Computed values

At the DFT-r2SCAN level, a (001) film of VSr$_{2}$O$_{4}$ (thickness ~13 Å, Pb replacing the outermost Sr atoms) shows a density of states within about 0.2 eV of the Fermi level of 0.361 states/eV per atom, a spin polarisation near the Fermi level of 97.87 % and a largest spin moment on one atom of 0.793 μB.
At the PBE+D3(BJ) level, Zr$_{2}$S$_{2}$SeTe [Pm] shows a lowest optical phonon at the zone centre (negative if imaginary) of 75.22 cm⁻¹.
According to DFT-PBEsol, NiPtMnFe$_{3}$ [P4mm] (remark: doubtful) has a formation energy of 0.0 eV per atom.
At the DFT-PBE level, alpha-WB [I4$_{1}$/amd] shows a lattice constant a of 3.144 Å, a lattice constant c of 17.00 Å, a density of 15.39 g/cm³, a mean distance to the nearest neighbour of 2.112 Å and a shortest distance between two atoms of 1.895 Å. In the lab, WB (I41/amd) shows a = 3.115, c = 16.93 Å (α, MoB type) and a density of 15.2 g/cm³ (298 K).
According to DFT-PBE, TiHfSi$_{2}$ [Pmn2$_{1}$] (remark: doubtful: it includes the strain energy of another functional's geometry) has a formation energy of -0.8 eV per atom.
At the DFT-PBE level, the (111) surface plane of awaruite (Ni$_{3}$Fe) (film thickness 4.0 Å) shows a net magnetic moment of 1.2 μB per atom.
At the DFT-PBE level, the hcp Co (10$\bar{1}$0) surface [P6$_{3}$/mmc] (film thickness 8.6 Å) shows a surface energy of 2.3 J/m². Experiment gives Co (β (HCP), P63/mmc) a mean surface energy of 2.1 J/m².
According to DFT-PBEsol, a $\mathrm{Cd_{Zn}}^{×}$ center (site 2 of 2) in Zn$_{2}$Cd$_{5}$SSe$_{6}$ [R3m] (42-site supercell) has a theoretical widest gap near the Fermi level of 0.576 eV and a theoretical gap between filled and empty levels of 0.576 eV.
At the PBEsol+D3 level, a sheet of BiSbSe$_{2}$Te [C2/m] (2-layer slab) shows a hole mass (harmonic mean over directions) of 0.289 m_e.
According to DFT-PBE, CrNaSe$_{2}$ [R$\bar{3}$m] has a theoretical band gap of 0.8 eV.
According to DFT-PBEsol, Sr3Ga3Si2TaO14 [P321] has a lattice constant a of 8.283 Å and a lattice constant c of 5.067 Å. Experimentally, it has a = 8.293, c = 5.077 Å (single crystal, single-crystal X-ray diffraction).
According to DFT-HSE06, a sheet of PtS2 [P-3m1] (1 layer) has an electron affinity of 4.3 eV.
According to r2SCAN+rVV10, a sheet of WMoTe4 [Pmn21] (2 layers) has a cleavage energy of 0.3 J/m².
According to PBEsol+D3, a $\mathrm{Si_{Ga}}$ center (site 1 of 3) in Ga$_{3}$InN$_{4}$ [P3m1] (1/12 substitution) (remark: doubtful: it includes the strain energy of another functional's geometry) has a substitution energy of -0.6 eV.
At the PET-OMAD-S (machine-learned potential) level, the 3R-RhCuO$_{2}$ (11$\bar{2}$0) surface (film thickness 9.2 Å) shows a surface energy of 1.4 J/m².
According to HSE06@PBE, NbTaLi$_{2}$O$_{6}$ [R$\bar{3}$] has a theoretical smallest direct gap of 4.934 eV.
According to DFT-PBEsol, LaCeMg$_{2}$ [Fm$\bar{3}$m] has a mean Fermi velocity of 0.893 10⁵ m/s and a largest spin moment on one atom of 0.706 μB.
According to DFT-HSE06, a sheet of GeSb$_{2}$Se$_{4}$ [R3m] (1 layer thick) (remark: doubtful) has an ionization potential of 6.0 eV.
According to DFT-r2SCAN, a neutral Al vacancy (site 1 of 6) in Al6P2AsSb3 [Pmm2] (24-atom cell) has a mean outward shift of the defect site's first shell of neighbours of 0.075 Å and a largest shift of a host atom of 0.123 Å.
At the DFT-PBEsol level, a $\mathrm{Te_{I}}$ center in NaKI$_{2}$ [R$\bar{3}$m] (1/14 substitution) shows a substitution energy of 2.7 eV.
At the DFT-PBEsol level, a $\mathrm{Ga_{Si}}$ center (next to 2 Ge and 2 Si) in SiGe [I$\bar{4}$m2] (1/15 substitution) shows a theoretical widest gap near the Fermi level of 0.335 eV and a theoretical gap between filled and empty levels of 0.000 eV. Measurements on Si0.5Ge0.5 (alloy, amorphous) find an optical gap of 1.43 eV (film, hydrogenated a-Si,Ge:H, about 50 at.% Ge, magnetron sputtered, Tauc plot).
According to DFT-PBEsol, Al$_{3}$In$_{2}$P$_{4}$As [Imm2] has a bulk modulus of 76 GPa.
According to DFT (LDA), the alpha-CsCl (110) surface [Pm$\bar{3}$m] (film thickness 8.4 Å) has an ionization potential of 5.6 eV. Experimentally, CsCl (Pm-3m) has an ionisation energy of 7.71 eV (photoelectric threshold).
According to SevenNet-0 (machine-learned potential), pyrite-type PdSb$_{2}$ has a formation energy of -0.3 eV per atom.
At the DFT-r2SCAN level, the WN (10$\bar{1}$0) surface [P6$_{3}$mc] (film thickness 5.0 Å) shows a work function of 4.9 eV. In the lab, WN (phase not stated) shows a work function of 5 eV (capacitor top electrode material).
At the DFT (LDA) level, a (100) film of IrW (thickness ~11 Å, Ni replacing the outermost Ir atoms) shows a work function of 4.9 eV.
At the rev-vdW-DF2 level, the theta-TaN (11$\bar{2}$0) surface [P$\bar{6}$m2] (film thickness 8.8 Å) shows a density of states within about 0.2 eV of the Fermi level of 0.507 states/eV per atom.
At the DFT (LDA) level, orthorhombic PdGe shows a density of states within about 0.4 eV of the Fermi level of 0.260 states/eV per atom.
At the PW91 level, the zinc-blende HgTe (110) surface (film thickness 9.2 Å) (remark: doubtful: it includes the strain energy of another functional's geometry) shows a surface energy of 0.1 J/m².
According to DFT-PBE, the GeTiO$_{4}$ (100) surface [Cmmm] (film thickness 9.7 Å) has an electron affinity of 6.4 eV.
At the PET-MAD-S 1.6 (machine-learned potential) level, Pd$_{4}$Sb$_{4}$TeSe$_{3}$ [R3] shows a shear modulus (Hill average) of 29.91 GPa, a Young's modulus (Hill average) of 79.63 GPa, a highest zone-centre vibration of the computed cell of 192.4 cm⁻¹, an energy of mixing from PdSbSe and PdSbTe in the P213 structure of 8.924 meV/atom, a Poisson's ratio (Hill average) of 0.331 and a longitudinal speed of sound in a polycrystal of 3.878 km/s.
According to DFT (LDA), the (010) surface of Ga5AsSb4 [Cm] (4.3 Å film) has a theoretical smallest direct gap of 1.369 eV. Experiment gives bulk GaAs0.2Sb0.8 (alloy, F-43m) a band gap of 0.68 eV (polycrystal, 300 K, optical).